First-principles data

According to PET-OMat-S (machine-learned potential), Ca3Cu2Mg (No. 123) (+0.5% biaxial strain in the (100) plane) (remark: without LO-TO splitting) has an ω_max(Γ) of 194 1/cm.

According to r2SCAN+rVV10, CaMg2Sb2 (P-3m1) (+1.5% uniaxial strain along [11-20], other dimensions held) has a computed smallest direct gap of 1.860 eV.

According to hybrid DFT (HSE06), AuBTi (No. 63) has a computed VBM–CBM gap of 0.00 eV.

At the hybrid DFT (HSE06) level, F8HfSn2 (No. 12) shows a computed smallest direct gap of 5.167 eV and a hole effective mass (harmonic mean over directions) of 1.079 m_0.

At the DFT-PBEsol level, AsB4N2P (No. 25) shows a lowest Γ-point phonon frequency excluding acoustic modes (imaginary reported as negative) of 198.3 1/cm.

At the MACE-MPA-0 (machine-learned potential) level, B2 MnPd (No. 221) (+3.6% shear strain between [110] and [001]) (remark: not the ground state) shows an energy relative to the unstrained structure of 5.488 meV per atom and a stress in shear of 3.217 GPa.

According to PET-MAD-S 1.6 (machine-learned potential), Nb5Zn (No. 189) has a mean atomic volume of 17.9 Å³ per atom.

According to DFT-PBEsol, F6K2NaRh (No. 225) has a mean atomic volume of 14.5 Å³ per atom. Experiment gives it a volume of 14.62 Å³/atom (diffraction).